## Ge5C3 in I-42m
PET-OMat-S+D3(BJ) (machine-learned potential) results
remark: without LO-TO splitting
top zone-centre optical mode: 654 cm⁻¹

## La1 Pt1 Sn1 in P6̄m2, #187, -3.6% biaxial strain in the (11-20) plane
HSEsol results
remark: without LO-TO splitting
top zone-centre optical mode: 188 cm⁻¹

## Mn2AlSi in P4/mmm
PBEsol results
electronic DOS in a window of about ±0.2 eV centered on the Fermi energy: 0.956 states/eV per atom
Fermi-surface average of v_F: 2.682 10⁵ m/s
degree of spin polarisation around E_F: -75.47 %
arithmetic mean of the Voigt and Reuss shear moduli: 78.67 GPa
Hill-averaged Young's modulus: 208.3 GPa
c11: 252.6 GPa

## Co1 Ge2 in P6̄2m, #189
r2SCAN results
electronic DOS in a window of about ±0.2 eV centered on the Fermi energy: 0.590 states/eV per atom
largest local magnetic moment (spin contribution): 1.074 μB

## C1 Ga1 Hf1 Ta1 in P3̄m1, #164, -0.5% biaxial strain in the (11-20) plane
r2SCAN+SOC results
electronic DOS in a window of about ±0.2 eV centered on the Fermi energy: 0.288 states/eV per atom
elastic strain energy: 0.885 meV per atom
⟨σ_∥⟩ (tension positive): -1.843 GPa

## Hf1 O3 Zn1 in Amm2, #38
r2SCAN results
remark: doubtful: two programs disagree under PBEsol
lowest optical phonon frequency at Γ (imaginary shown as negative): 36.67 cm⁻¹

## In1 S2 Tl1 in R3m, #160
PBEsol results
calculated energy band gap: 0.7 eV
experimental value: In1 S2 Tl1 (monoclinic layered, C2/c): band gap = 2.23 eV (300 K, optical measurements)

## Mo2 V5 in I4/mmm, #139
r2SCAN results
lowest optical phonon frequency at Γ (imaginary shown as negative): 22.41 cm⁻¹

## Au1 Cu1 Lu2 in Fm3̄m, #225
PBEsol results
average volume per atom: 20 Å³/atom

## ordered K₀.₂₅Rb₀.₇₅SrAs in I4mm, #107
PET-OMat-S (machine-learned potential) results
largest normal-mode wavenumber at the simulation cell's Brillouin-zone center: 161.7 cm⁻¹

## BaSr3S4 in Cmmm
rSCAN results
calculated energy band gap: 2.8 eV

## Cu1 Fe1 Sb1 in P4/nmm, #129
LDA results
electronic DOS in a window of about ±0.2 eV centered on the Fermi energy: 0.616 states/eV per atom
degree of spin polarisation around E_F: -21.65 %
largest local magnetic moment (spin contribution): 2.234 μB
experimental value: ordered moment = 1.5 μB (for Fe, neutron powder diffraction)

## Al2 Cu1 Ni1 Pt2 in R3m, #160, +6.75% shear strain between [1-100] and [11-20]
PBEsol results
lowest optical phonon frequency at Γ (imaginary shown as negative): 54.28 cm⁻¹

## Al2 Cu1 Ir1 W2 in F222, #22
r2SCAN+SOC results
formation energy: -0.1 eV per atom

## MgS in R3m
r2SCAN results
remark: without LO-TO splitting
top zone-centre optical mode: 378 cm⁻¹
experimental value: MgS (Fm-3m): highest zone-centre phonon = 240 cm⁻¹ (infrared spectroscopy)

## V5 Zn1 in Cmmm, #65, on the lattice of V5Au
PBEsol results
remark: without LO-TO splitting
top zone-centre optical mode: 293 cm⁻¹

## Li2PtO3 in C2/m, +2.25% uniaxial strain along [100]
HSE06 results
calculated energy band gap: 3.7 eV
experimental value: unstrained Li2PtO3 (C2/m): band gap = 2.3 eV (UV-visible reflectance)

## ordered In₀.₂Al₀.₈Sb in Imm2, #44, +3% biaxial strain in the (001) plane
AM05 results
calculated energy band gap: 0.7 eV

## Ca2 O6 Sr1 W1 in C2/m, #12
Hartree-Fock results
average volume per atom: 14 Å³/atom

## ordered Hf₀.₂₅Zr₀.₅Ti₀.₂₅N in Pmmm, #47
HSE06 results
remark: doubtful: it includes the strain energy of another functional's geometry
formation energy: -1.8 eV per atom

## BaCdAu2Ga in I-4m2
r2SCAN results
electronic DOS in a window of about ±0.2 eV centered on the Fermi energy: 0.491 states/eV per atom
Drude plasma energy ħω_p averaged over directions: 4.792 eV
in-plane Drude plasma frequency: 5.314 eV
ω_p ∥ c: 3.524 eV
ρ × λ (directional average): 15.85 10⁻¹⁶ Ω m²
resistivity–mean free path product in the basal plane: 12.74 10⁻¹⁶ Ω m²

## PbO2 in Pnnm, at 4.5 GPa
LDA results
lowest optical phonon frequency at Γ (imaginary shown as negative): 95.35 cm⁻¹

## In1 Ru1 Zr2 in P4/mmm, #123
PBEsol results
formation energy: -0.4 eV per atom

## S2 Se4 Sn2 Zr1 in P3m1, #156
rVV10 results
lowest optical phonon frequency at Γ (imaginary shown as negative): 19.78 cm⁻¹